DFT results

Within DFT (PBEsol), cubic MnPb (P2₁3) is found to have a lowest optical phonon at the zone centre (negative if imaginary) of 42.39 cm⁻¹.

Within hybrid DFT (HSE06), Zr5Sn (Cmmm) is found to have a volume of 22.7 Å³/atom.

ZnHfF6 (R-3) (on the lattice of ZnTiF6) was studied in DD-r2SCANH+SOC, where its theoretical band gap equals 12.17 eV.

tetragonal gallium monoarsenide (P4₂/mnm) was studied in DFT-LDA, where its theoretical band gap equals 0.50 eV. In experiments on GaAs (phase not stated), the band gap is 1.4 eV (cesiated surface).

Within Stillinger-Weber (force field), CdZn3Te3Se (Pmm2) is found to have a shear modulus (Hill average) of 24.42 GPa, a Young's modulus (Hill average) of 64.33 GPa, a highest zone-centre vibration of the computed cell of 303.3 cm⁻¹, an energy of mixing from CdZn3Se4 and CdZn3Te4 in the Pmm2 structure of 20.72 meV/atom, a Poisson's ratio (Hill average) of 0.317 and a longitudinal speed of sound in a polycrystal of 4.008 km/s.

tetragonal CaVO₂H (P4/mmm) was studied in DFT (r2SCAN) (remark: not the ground state; doubtful), where its energy of formation equals -2.15 eV/atom.

delafossite PdCoO₂ (+1.2% biaxial strain in the (0001) plane) was studied in DFT (PBEsol), where its volume equals 10.3 Å³/atom.

trigonal MgPb₃Sn₂Se₆ (P3m1) was studied in DFT (r2SCAN), where its lattice constant a equals 4.242 Å, its lattice constant c equals 20.99 Å, its density equals 6.890 g/cm³, its mean distance to the nearest neighbour equals 2.981 Å, its shortest distance from Mg to its first shell of neighbours equals 2.838 Å and its longest distance from Mg to its first shell of neighbours equals 2.843 Å.

2H-SnS2 (P-3m1) (-0.8% biaxial strain in the (10-10) plane) was studied in HSE06+D3, where its lattice constant c equals 6.028 Å, its density equals 4.394 g/cm³, its mean distance to the nearest neighbour equals 2.550 Å, its shortest distance from Sn to its first shell of neighbours equals 2.550 Å, its longest distance from Sn to its first shell of neighbours equals 2.562 Å and its strain normal to the (10-10) plane equals 0.247 %. Experiment gives unstrained SnS2 (1T layered, P-3m1) a = 3.65, c = 5.9 Å. Experiment gives unstrained SnS2 (hexagonal, P-3m1) a density of 4.5 g/cm³.

Within revTPSS, tetragonal LaCu₃Si (P4mm) is found to have a density of states within about 0.2 eV of the Fermi level of 0.617 states/eV per atom.

orthorhombic potassium aurate(III) (Cmcm) was studied in PBEsol+D3(BJ) (remark: doubtful: it relaxed to a cell whose proportions differ from the given one's by over 8%), where its theoretical band gap equals 1.21 eV.

rhombohedral Sr₂Ir₃Cu (R3̄m) was studied in PET-OMat-S (machine-learned potential), where its volume equals 19.1 Å³/atom.

Within DFT (r2SCAN), monoclinic CaGaH₅ (P2₁) (+1% biaxial strain in the (001) plane) is found to have a volume of 10.7 Å³/atom.

monoclinic AgHgPS₄ (Pc) was studied in PET-OMAD-S+D3(BJ) (machine-learned potential), where its volume equals 20.0 Å³/atom.

Within hybrid DFT (HSE06), monoclinic ordered Cd₀.₇₅Hg₀.₂₅S₀.₂₅Te₀.₇₅ (Pm) (at 3 GPa) is found to have a theoretical smallest direct gap of 1.038 eV.

hexagonal Li₂CuAs (P6₃/mmc) was studied in hybrid DFT (HSE06), where its volume equals 15.0 Å³/atom.